First-principles data

B2 TiOs (space group Pm-3m)
functional: GGA-PBEsol
phonon-limited resistivity along the most conductive direction at 300 K, including spin-orbit coupling: 4.64 μΩ·cm
maximum-to-minimum directional resistivity ratio including the spin-orbit interaction: 1
phonon-limited resistivity at 77 K from the Ziman formula, including spin-orbit coupling: 0.43 μΩ·cm
temperature coefficient of resistivity (TCR) due to electron-phonon scattering at 300 K, including spin-orbit interaction: 0.4 % per K
Drude relaxation time at 300 K with spin-orbit coupling: 57.0 fs
ħω_p (PBEsol+SOC): 4.30 eV

K2NaAlF6 (space group Fm-3m)
functional: r²SCAN+rVV10
density ρ: 3.10 g/cm3
decomposition energy (negative if stable): -51 meV/atom
cohesive energy E$_c$: 4.72 eV atom⁻¹
measured: density = 3.002 g/cm³ (elpasolite, calculated from X-ray cell)

MgB$_2$O$_4$ (space group R$\bar{3}$)
functional: r2SCAN meta-GGA
mean atomic volume: 8.3 Å3/atom

Sc$_2$TcIn (space group Fm$\bar{3}$m)
functional: r2SCAN meta-GGA
net magnetic moment μ: 0.00 μ_B/atom

NaBiO$_2$ (space group C2/c)
functional: r²SCAN+D3
net magnetic moment μ: 0.00 μ_B/atom

Co2H (space group Pn-3m)
functional: r2SCAN meta-GGA
density ρ: 8.02 g/cm3
decomposition energy (negative if stable): 216 meV/atom
cohesive energy E$_c$: 3.71 eV atom⁻¹
N(E$_F$): 0.67 per eV per atom

antiperovskite Mn$_3$ZnN (space group Pm$\bar{3}$m)
functional: r2SCAN meta-GGA
mean atomic volume: 12.3 Å3/atom
measured: volume = 11.88 Å³/atom (diffraction)

Li$_2$Sr$_2$SbP (space group P$\bar{6}$m2)
functional: r2SCAN meta-GGA
electronic part of the relative permittivity at the r²SCAN level: 7.75

Ba$_4$Pt$_3$Si (space group P$\bar{6}$m2)
functional: r2SCAN meta-GGA
net magnetic moment μ: 0.00 μ_B/atom

PtHfSe$_2$S$_2$ (space group R$\bar{3}$m)
functional: r²SCAN+D4
density ρ: 7.21 g/cm3
decomposition energy (negative if stable): 6 meV/atom

La$_2$BiN (space group P4/nmm)
functional: r²SCAN+rVV10
mean atomic volume: 27.5 Å3/atom

LiAuSn (space group P6$_3$/mmc)
functional: r2SCAN meta-GGA
mean atomic volume: 19.4 Å3/atom
measured: volume = 19.01 Å³/atom (diffraction)